Compound  Space group  Method  Result  lab value
rhombohedral SnLiF$_3$  R3m  rev-vdW-DF2  calculated direct gap E$_g$^dir 4.00 eV  -
RbScF4  P21/m  r²SCAN+rVV10  calculated direct gap E$_g$^dir 6.85 eV  -
vacancy-ordered double perovskite PtRb$_2$Br$_6$  -  HSE06  calculated direct gap E$_g$^dir 2.10 eV  -
monoclinic Cr$_3$Rb$_2$S$_4$  Cm  r2SCAN  calculated direct gap E$_g$^dir 0.80 eV  -
BaAl2TeSe3  C2  HSEsol  calculated direct gap E$_g$^dir 3.58 eV; calculated E$_g$^SOC 3.28 eV; density ρ 4.45 g/cm3; E$_{hull}$ (compound itself excluded from the hull) 24 meV/atom  -
AcNbO4  P2/c  HSE06  calculated direct gap E$_g$^dir 5.25 eV  -
Na2Ca3Ta2O9  R32  HSE06  calculated direct gap E$_g$^dir 5.36 eV  -
cubic HfCs$_2$F$_6$  Fm$\bar{3}$m  HSE06  calculated direct gap E$_g$^dir 9.48 eV  -
hexagonal TcMnBa$_2$O$_6$  P6$_3$mc  r2SCAN  calculated direct gap E$_g$^dir 1.65 eV  -
cubic NaClO$_4$  F$\bar{4}$3m  HSE06  calculated direct gap E$_g$^dir 6.33 eV  -
monoclinic CoSrKF$_6$  Cm  r²SCAN+U  calculated direct gap E$_g$^dir 3.83 eV  -
triclinic Al$_2$BaGeS$_6$  P1  r²SCANh  calculated direct gap E$_g$^dir 4.04 eV; density ρ 3.23 g/cm3; E$_{hull}$ (compound itself excluded from the hull) 7 meV/atom  -
trigonal CaBr$_2$·6H$_2$O  P321  r²SCAN+D3  calculated direct gap E$_g$^dir 4.65 eV  -
CsTlWO4  Pnma  HSEsol  calculated direct gap E$_g$^dir 5.11 eV; calculated E$_g$^SOC 4.83 eV; density ρ 6.40 g/cm3; E$_{hull}$ (compound itself excluded from the hull) 2 meV/atom  -
monoclinic CoO$_3$H$_3$  Cm  r²SCAN+U+rVV10  calculated direct gap E$_g$^dir 3.37 eV  -
orthorhombic GaY$_3$O$_6$  Cmc2$_1$  HSE06  calculated direct gap E$_g$^dir 5.57 eV  band gap = 5.49 eV (powder, UV-visible absorption)